Computed values

Compound; Space group; System; Theory; Remark; Maximum atom-resolved spin moment [μB]; observed
MnZnF2Cl2; Cmmm; (100) surface, 13.6 Å film; DFT (PBEsol); -; 3.923; -
stishovite (SiO2); P42/mnm; N substituting for O, under -3.6% of biaxial strain in the (001) plane, 1 in 16; DFT (PBE); doubtful; 0.534; -
tetragonal NbVO4; I4_1md, tetragonal; (110) facet, t_film = 7.0 Å; r²SCAN+rVV10; -; 1.467; -
LiNbO3-type FeGaO3; -; -; DFT (PBEsol); not the ground state; 3.999; FeGaO3 (Pna21): ordered moment 4.5 μB (for Fe, Fe2 site)
tetragonal Ti5SiN8; I-4, tetragonal; neutral Ti-site vacancy (site 1 of 2), 28 atoms/cell; LAK; -; 0.496; -
rhombohedral ScAuO2; R-3m, rhombohedral; Sn substituting for Sc, 1/7 substitution; DFT (PBEsol); -; 0.257; -
alpha-TiBr3; -; nanosheet, layer count 1; hybrid DFT (HSE06); -; 0.860; -
ZnCr2O4; Fd-3m; -; DFT (PBEsol); not the ground state; 2.830; -
tetragonal MoNiSr2O6; -; -; DFT (PBEsol); -; 1.544; ordered moment 1.92 μB (for Ni, 2 K, neutron powder diffraction)
NiAs-type CrTe; -; (11-20) facet, t_film = 8.1 Å; hybrid DFT (HSE06); -; 3.902; -
rhombohedral NiO8Cl2; R-3, rhombohedral; -; LDA+U; -; 1.705; -
NiO; R-3m; -; RPBE; -; 1.372; ordered moment 2 μB (rhombohedral, for Ni, neutron diffraction)
WTe2; -; Sb substituting for W in a sheet, 1/12 substitution; DFT (PBE); -; 0.143; -
Mn2CoNi; P4/mmm; (110) surface, 4.0 Å film; DFT (PBEsol); -; 3.223; -
cubic TiNi4SiO8; F-43m, cubic; -; DFT (PBEsol); -; 1.514; -
CdCl2-type CoCl2; R-3m, rhombohedral; nanosheet, 2-layer-thick film; DFT (LDA); -; 2.451; -
α-Si3N4; P31c; C substituting for N (site 2 of 4), 1 in 16; revTPSS; -; 0.359; -
hexagonal MoVS2Te2; P-6m2, hexagonal; -; DFT (LDA); -; 0.000; -
tetragonal ordered In0.5Ga0.25Al0.25N; I-4, tetragonal; Cd substituting for Ga, 1/4 substitution; mBJ; -; 0.199; -
rhombohedral FeScO3; R32, rhombohedral; -; BLYP; not the ground state; 4.052; FeScO3 (R3c): ordered moment 3.71 μB (for Fe, 5 K, neutron powder diffraction)
monoclinic MoMnO4; P2/c, monoclinic; -; DFT (PBE); not the ground state; 2.725; -
rhombohedral Mn3MgLi2O8; R-3m, rhombohedral; -; DFT (r2SCAN); -; 2.573; Mn3MgLi2O8 (cation-ordered cubic spinel, P4332): ordered moment 3 μB (powder, for Mn, 1.8 K, SQUID magnetisation isotherm up to 7 T)
ZnSe; -; Ga substituting for Zn, 1/16 substitution; DFT (PBEsol); -; 0.208; -
orthorhombic VTi3O8; C222, orthorhombic; -; DFT (r2SCAN); -; 0.936; -